First-principles data

## GePt₃ (C2/m, No. 12)
MS-PBEl results
density of states within about 0.4 eV of the Fermi level: 0.358 states/eV per atom

## Hf5Si4 (P41212), Ta substituting for Hf (6-fold site), 1 in 20
DFT (PBEsol) results
density of states within about 0.4 eV of the Fermi level: 0.473 states/eV per atom

## C₂Cr₃Hf₄N₅ (R3m, No. 160), S on the N site (S_N) (site 1 of 5), S doping level: 6.67%
DFT (PBEsol) results
density of states within about 0.4 eV of the Fermi level: 0.435 states/eV per atom
spin polarisation near the Fermi level: 26.25 %
net spin moment of the cell: 17.29 μB
largest spin moment on one atom: 1.882 μB

## Al₂CuRu (Fm-3m, No. 225)
rev-vdW-DF2 results
density of states within about 0.4 eV of the Fermi level: 0.427 states/eV per atom

## Co₇Fe₂Sc₃ (R-3m, No. 166)
r2SCAN meta-GGA results
density of states within about 0.4 eV of the Fermi level: 0.801 states/eV per atom
spin polarisation near the Fermi level: -55.54 %
largest spin moment on one atom: 2.658 μB

## ScNiP (Pnma)
HSE06 hybrid DFT results
density of states within about 0.4 eV of the Fermi level: 0.101 states/eV per atom

## WC-type molybdenum mononitride (P-6m2, No. 187), Sc on the Mo site (Sc_Mo), Sc doping level: 25%
HSE12s results
density of states within about 0.4 eV of the Fermi level: 0.192 states/eV per atom

## bcc gold, Cr on a lattice site (Cr_Au), Cr doping level: 3.12%
WC results
density of states within about 0.4 eV of the Fermi level: 0.321 states/eV per atom
spin polarisation near the Fermi level: 10.31 %
net spin moment of the cell: 3.993 μB
largest spin moment on one atom: 3.572 μB

## CGe₃Si₂ (P3m1, No. 156)
DFT (PBEsol) results
density of states within about 0.4 eV of the Fermi level: 0.152 states/eV per atom

## In2BSb3 (I-4m2), Bi substituting for Sb (next to 2 B), 1 in 15
r2SCAN+SOC results
density of states within about 0.4 eV of the Fermi level: 0.138 states/eV per atom

## Sr2Cu4Ga3Sn (P-4m2)
r2SCAN meta-GGA results
density of states within about 0.4 eV of the Fermi level: 0.419 states/eV per atom

## RuSn₂ (I4/mcm, No. 140), Y on the Ru site (Y_Ru), sublattice concentration 1/8
r2SCAN+SOC results
density of states within about 0.4 eV of the Fermi level: 0.532 states/eV per atom

## Ni₂B (dinickel boride) (I4/mcm, No. 140), Al on the B site (Al_B), Al doping level: 12.5%
optB88-vdW results
density of states within about 0.4 eV of the Fermi level: 0.672 states/eV per atom

## Ti2Cu3Al (P63/mmc), neutral Al-on-Ti antisite, 36-atom cell
SOGGA results
density of states within about 0.4 eV of the Fermi level: 0.855 states/eV per atom
spin polarisation near the Fermi level: 16.51 %
net spin moment of the cell: 12.95 μB
largest spin moment on one atom: 0.877 μB

## AgMnSe₄Sn (Imma, No. 74)
MS-PBEl results
density of states within about 0.4 eV of the Fermi level: 0.306 states/eV per atom
spin polarisation near the Fermi level: 17.02 %
largest spin moment on one atom: 3.399 μB

## Zr6RuSe2 (P-62m)
rMS-RPBEl results
density of states within about 0.4 eV of the Fermi level: 0.763 states/eV per atom

## CaGeIn (P6₃/mmc, No. 194)
HISS results
density of states within about 0.4 eV of the Fermi level: 0.138 states/eV per atom
shear modulus (Hill average): 28.83 GPa
Young's modulus (Hill average): 71.81 GPa
elastic constant C11: 101.3 GPa
elastic constant C12: 46.59 GPa
elastic constant C13: 27.51 GPa

## C₄MoTi₂Zr (R3m, No. 160), neutral vacancy on the C sublattice (V_C) (next to 3 Mo and 3 Ti), 32-atom simulation cell
DFT (PBEsol) results
remark: doubtful: the average over energy may be far from the value at the Fermi level itself, and can even change the other way
density of states within about 0.4 eV of the Fermi level: 0.288 states/eV per atom

## D019 InTi₃ (P6₃/mmc, No. 194)
MS-B86bl results
density of states within about 0.4 eV of the Fermi level: 1.185 states/eV per atom

## IrMo₄RuW₂ (Pmmm, No. 47)
vdW-DF3-opt1 results
density of states within about 0.4 eV of the Fermi level: 1.060 states/eV per atom

## Ba₂Nb₅O₉ (P4/mmm, No. 123), La on the Ba site (La_Ba), sublattice concentration 1/4
r2SCAN meta-GGA results
density of states within about 0.4 eV of the Fermi level: 0.233 states/eV per atom

## As₃BGa₃N (P1, No. 1)
r2SCAN meta-GGA results
density of states within about 0.4 eV of the Fermi level: 0.071 states/eV per atom

## HfSe₈TaZr₂ (C2/m, No. 12), Cl on the Se site (Cl_Se) (site 4 of 4), sublattice concentration 1/16
rev-vdW-DF2 results
density of states within about 0.4 eV of the Fermi level: 0.382 states/eV per atom

## L12 Fe₃Pt, Cd on the Pt site (Cd_Pt), sublattice concentration 1/8
BEEF-vdW results
density of states within about 0.4 eV of the Fermi level: 1.080 states/eV per atom
spin polarisation near the Fermi level: -46.16 %
net spin moment of the cell: 64.72 μB
largest spin moment on one atom: 2.616 μB

## Ba₂InMgSr₄ (P4mm, No. 99)
optB88-vdW results
density of states within about 0.4 eV of the Fermi level: 1.129 states/eV per atom

## CHf₃P (Cmcm, No. 63)
r2SCAN+SOC results
density of states within about 0.4 eV of the Fermi level: 0.350 states/eV per atom

## famatinite-type AsCu₃Se₄, Cd on the Cu site (Cd_Cu) (site 1 of 2), Cd doping level: 16.7%
HSEsol results
remark: doubtful: the average over energy may be far from the value at the Fermi level itself, and can even change the other way
density of states within about 0.4 eV of the Fermi level: 0.193 states/eV per atom

## NiPt (C2/m, No. 12), neutral vacancy on the Pt sublattice (V_Pt) (next to 8 Ni and 4 Pt), 32-atom simulation cell
BEEF-vdW results
density of states within about 0.4 eV of the Fermi level: 1.430 states/eV per atom
spin polarisation near the Fermi level: -47.85 %
net spin moment of the cell: 16.32 μB
largest spin moment on one atom: 0.821 μB

## CuFeO₃SSr₂ (P4/nmm, No. 129)
TM results
density of states within about 0.4 eV of the Fermi level: 0.276 states/eV per atom
spin polarisation near the Fermi level: -62.30 %
largest spin moment on one atom: 3.571 μB
experiment: ordered moment = 3.42 μB (for Fe, 1.5 K, neutron powder diffraction)

## GaPtRh₂Sc₄ (R-3m, No. 166), Zn on the Ga site (Zn_Ga), sublattice concentration 1/4
HSE06 hybrid DFT results
density of states within about 0.4 eV of the Fermi level: 0.381 states/eV per atom

## Nb₂S₈TaW (P-6m2, No. 187), P on the S site (P_S) (site 3 of 4), sublattice concentration 1/32
r2SCAN+rVV10+SOC results
remark: doubtful: the cells may differ in a second way, such as a distortion that only some of them made, so their differences needn't come from the stated change
density of states within about 0.4 eV of the Fermi level: 0.477 states/eV per atom

## BaSr₃Zn₂ (C2/m, No. 12)
HSE06 hybrid DFT results
density of states within about 0.4 eV of the Fermi level: 0.962 states/eV per atom